First-principles data

According to LDA, the (10-10) Ge2In3RuY3 surface (P-62m, #189) (d_slab = 12.5 Å) has a calculated VBM–CBM gap of 0.00 eV.
At the PBEsol level, B2CS3Zr6 (C2/m, #12) shows a calculated VBM–CBM gap of 0.00 eV.
According to HISS, the (11-20) Ni2Sn surface (P6_3/mmc, #194) (d_slab = 8.5 Å) has a calculated VBM–CBM gap of 0.00 eV.
According to TASK, Ba3Ga3Mn3Pd2Pt (Cm, #8) has a calculated VBM–CBM gap of 0.00 eV.
At the HSE06 level, the (110) AgBr4Cs5 surface (I4/mmm, #139) (d_slab = 3.6 Å) shows a calculated VBM–CBM gap of 2.54 eV.
According to HSE06, the (010) CoHf6Pd2 surface (Amm2, #38) (d_slab = 13.7 Å) has a calculated VBM–CBM gap of 0.00 eV.
According to HSEsol, AsKRb2 (Cmcm, #63) has a calculated VBM–CBM gap of 0.43 eV.
According to HSE06, the (101) Au5Cu4Mg surface (P4/mmm, #123) (d_slab = 12.4 Å) has a calculated VBM–CBM gap of 0.00 eV.
At the HISS level, the (100) Au6HfMg5 surface (C2/m, #12) (d_slab = 7.0 Å) shows a calculated VBM–CBM gap of 0.00 eV.
According to LDA, the (100) BeSiTe4Tl2 surface (I-42m, #121) (d_slab = 12.5 Å) has a calculated VBM–CBM gap of 0.42 eV.
At the HSE06 level, the (111) surface of ScRh3 (Pm-3m) (6.7 Å film) shows a calculated VBM–CBM gap of 0.00 eV.
As measured, bulk LaLuO3 (perovskite, Pnma) has an optical gap of 5.6 eV. At the HSE06 level, the (11-20) surface of LaLuO3 (P63/mmc) (7.6 Å film) shows a calculated VBM–CBM gap of 3.95 eV.
At the r2SCAN level, I6NbRb (R-3, #148) shows a calculated VBM–CBM gap of 0.97 eV.
At the HISS level, the (100) AgBaMg2Zn surface (I4mm, #107) (d_slab = 9.1 Å) shows a calculated VBM–CBM gap of 0.00 eV.
At the HSE03 level, a sheet of CrSb3S8 (R-3m) (1 layer) shows a calculated VBM–CBM gap of 0.00 eV.
According to HSEsol+SOC, the (10-10) surface of NbAu2 (P6/mmm) (16.0 Å film) has a calculated VBM–CBM gap of 0.00 eV.
According to PBEsol, NiSi2Ti (P4/nmm, #129) has a calculated VBM–CBM gap of 0.00 eV.
According to r2SCAN+rVV10, the (110) Ga2GeTe surface (I-42d, #122) (d_slab = 8.4 Å) has a calculated VBM–CBM gap of 0.84 eV.
At the LDA level, AgAl4Cu3O8 (R-3m, #166) shows a calculated VBM–CBM gap of 1.70 eV.
Experimentally, CdSe0.6Te0.4 (hexagonal, P63mc) has a band gap of 1.55 eV (film, optical absorption). At the PBEsol level, ordered CdSe0.6Te0.4 (I-4m2, #119) shows a calculated VBM–CBM gap of 0.39 eV.
Experimentally, PdS2 (Pbca) has a band gap of 0.7 eV. At the PBEsol+DMFT level, PdS2 (Pnnm, #58) shows a calculated VBM–CBM gap of 0.00 eV.
At the PBE0-1/3 level, Al2BNP2 (Cm) shows a calculated VBM–CBM gap of 2.13 eV.
At the HSE06 level, the (10-10) BaGa2Ni surface (R-3m, #166) (d_slab = 6.0 Å) shows a calculated VBM–CBM gap of 0.00 eV.
At the HSE06 level, the (100) Cs3O4Ta surface (I-42m, #121) (d_slab = 15.3 Å) shows a calculated VBM–CBM gap of 3.89 eV.
At the AM05 level, the (010) Au2Cu13 surface (P-1, #2) (d_slab = 10.8 Å) shows a calculated VBM–CBM gap of 0.00 eV.
At the r2SCAN level, the (100) surface of Sc2SnO2 (I4/mmm) (3.6 Å film) shows a calculated VBM–CBM gap of 0.00 eV.
According to HISS+SOC, the (110) Heusler InPd2Ti surface (d_slab = 6.7 Å) has a calculated VBM–CBM gap of 0.00 eV.
According to vdW-DF-C09, CdI2-type NiO2 has a calculated VBM–CBM gap of 0.59 eV.
According to PBEsol, the (100) As2BGa2Sb surface (Imm2, #44) (d_slab = 7.8 Å) has a calculated VBM–CBM gap of 0.57 eV.
At the HSEsol level, a (10-11) thin film of Li2Na2PbSb2 (~8 Å thick, indexed on the ordered crystal's axes, outermost Li replaced by In) shows a calculated VBM–CBM gap of 0.83 eV.
According to HISS, Ca2Y4AlGaO2 (I4/mmm) has a calculated VBM–CBM gap of 0.00 eV.
According to PBEsol, a (100) thin film of Al3Ti2 (~8 Å slab cut parallel to {110} of the cubic parent structure, with Si occupying the outermost Al sites) has a calculated VBM–CBM gap of 0.00 eV.